First-principles data

We ran r2SCAN on Cu2MnTaO6 (C2/m, monoclinic) and found that its cell volume per atom is 10.1 Å³/atom.

When Li2SiTeO6 (R3, rhombohedral) (compare: mixture) is calculated with BEEF-vdW against the same mixture, the ΔE vs. competing-phase mixture (BEEF-vdW) is 65 meV/atom.

We ran r2SCAN+rVV10 on BiAsO4 (I41/a) and found that its total magnetic moment per atom is 0.00 μB per atom.

When MgAl2H8 (C2/m, monoclinic) is calculated with vdW-DF-cx, the theoretical density is 1.40 g/cc and the decomposition energy ΔE_d (compound minus competing phases) is 28 meV/atom. When MgAl2H8 (P-3m1) is measured, the density is 1.1 g/cm³.

When TlInCr2O8 (C2/m, monoclinic) is calculated with r2SCAN, the cell volume per atom is 16.5 Å³/atom.

When Gd3Ni2 (Pnma, orthorhombic) is calculated with PBE, the total magnetic moment per atom is 0.00 μB per atom. In the lab, Gd3Ni2 (C2/m) shows a net moment of 4.2 μB/atom (at 5 K, by magnetisation, on a polycrystal).

We ran r2SCAN on Be7B2Se10 (C2) and found that its theoretical density is 4.44 g/cc, its decomposition energy ΔE_d (compound minus competing phases) is 43 meV/atom and its cohesion energy is 4.09 eV/atom.

We ran r2SCAN on Mn2Rh4GaGe (P4/nmm) and found that its E_f is -0.66 eV/atom.

When GdCrF6 (Fm-3m, cubic) is calculated with PBE, the theoretical density is 3.75 g/cc, the decomposition energy ΔE_d (compound minus competing phases) is -4 meV/atom and the cohesion energy is 5.20 eV/atom.

We ran r2SCAN+U on K2FeF7 (I4/mmm, tetragonal) and found that its theoretical density is 2.95 g/cc and its decomposition energy ΔE_d (compound minus competing phases) is 89 meV/atom.

We ran r2SCAN on MgCuP (F-43m, cubic) and found that its E_f is -0.45 eV/atom.

When Cu2PO4 (I-42m, tetragonal) is calculated with r2SCAN, the total magnetic moment per atom is 0.14 μB per atom.

When LaMn2AsF4 (I-4m2) is calculated with r2SCAN+U, the cell volume per atom is 18.4 Å³/atom.

When Cr2S3 (R-3c, rhombohedral) is calculated with r2SCAN, the largest local moment is 2.79 μB, the μ_0M_s is 0.82 T and the FM stabilisation energy against the most favourable competing order is 24 meV per magnetic atom. Measurements on Cr2S3 (β, R-3) find an ordered moment of 1.72 μB (for Cr, 4.2 K, Cr I site).

We ran HSE06 on Mn2TiRuO6 (R3, rhombohedral) and found that its theoretical band-gap energy is 1.43 eV.

When K2SiP2 (Ibam, orthorhombic) is calculated with LAK, the theoretical density is 2.07 g/cc and the decomposition energy ΔE_d (compound minus competing phases) is -110 meV/atom.

We ran r2SCAN+rVV10 on KNaCu2O4 (P21/m, monoclinic) and found that its elastic shear modulus is 21 GPa and its Young's modulus is 56 GPa.

When scheelite-type SrZnF4 is calculated with HSE06, the theoretical minimum direct energy gap is 7.61 eV.

We ran r2SCAN on Er2O2Se (P-3m1, trigonal) (remark: 4f moments left out) and found that its total magnetic moment per atom is 0.00 μB per atom.

When LaICl2 (Cmcm, orthorhombic) is calculated with r2SCAN, the total magnetic moment per atom is 0.00 μB per atom.

We ran r2SCAN+U on FeO(OH) (I4/m, tetragonal) and found that its theoretical band-gap energy is 2.59 eV.

We ran r2SCAN on CaRhAs (Pnma, orthorhombic) and found that its total magnetic moment per atom is 0.00 μB per atom.

We ran HSE06 on B2O3 (P41212) and found that its theoretical band-gap energy is 7.70 eV. In experiments on B2O3 (phase not stated), the band gap is 9.0 eV.

We ran r2SCAN on KZn4As3 (P4/mmm, tetragonal) and found that its cell volume per atom is 21.8 Å³/atom.